DFT results

Task: estimate the r²SCAN result for the tetragonal HfZn₈Si₇Sb₁₆(213) surface (#82) (remark: may be polar).
Answer: surface formation energy 0.64 J m⁻²

Q: What does r²SCAN give for YTa3N6 (P21/m)?
A: The ΔHf is -1.38 eV atom⁻¹.

Task: estimate the r²SCAN+rVV10 result for Ca4Bi3 (I-43d).
Answer: mass per unit volume 5.92 g/cm³, energy relative to competing phases 0 meV/atom, E_coh per atom 3.39 eV atom⁻¹ and density of states at the Fermi level 0.71 per eV per atom

Task: estimate the HSE result for rhombohedral Sc₁₆Ge₁₅NbO₅₆ (#166).
Answer: calculated band gap 2.52 eV

Q: What does r²SCAN give for Sr2AuBi (Fm-3m)?
A: The ΔHf is -0.98 eV atom⁻¹.

Task: estimate the RPBE result for the (010) surface of Fe5Be (Cmmm).
Answer: energy of nitrogen adsorption with the revised Perdew–Burke–Ernzerhof (RPBE) functional -1.66 eV

Task: estimate the r²SCAN result for orthorhombic barium iridate (#63) (remark: the magnetic order is undecided).
Answer: total magnetic moment per atom 0.19 Bohr magnetons per atom
Experiment gives BaIrO3 (C2/m) a net moment of 0.006 μB/atom (a weak ferromagnet's, saturated only at 20 T, at 5 K).

Task: estimate the r²SCANh result for orthorhombic Cu₉Al₂₇As₁₇NSe₁₈ (#25).
Answer: calculated band gap with SOC 1.62 eV, mass per unit volume 4.26 g/cm³ and energy relative to competing phases 37 meV/atom